| Compound | Space group | Case | Theory | Result | experiment |
|---|---|---|---|---|---|
| ScCo2Si2 | I4/mmm | (100) surface, 5.6 Å film | GGA-PBE | calculated band gap 0.00 eV | - |
| In4AlP5 | I-4 | Ge substituting for P (next to 4 In), 1 in 15 | WC | calculated widest gap near the Fermi level 1.067 eV; calculated gap between filled and empty levels 0.000 eV | Al0.2In0.8P (P63mc): band gap 1.8 eV (nanostructure, 300 K, broad cathodoluminescence peak assigned to the shell) |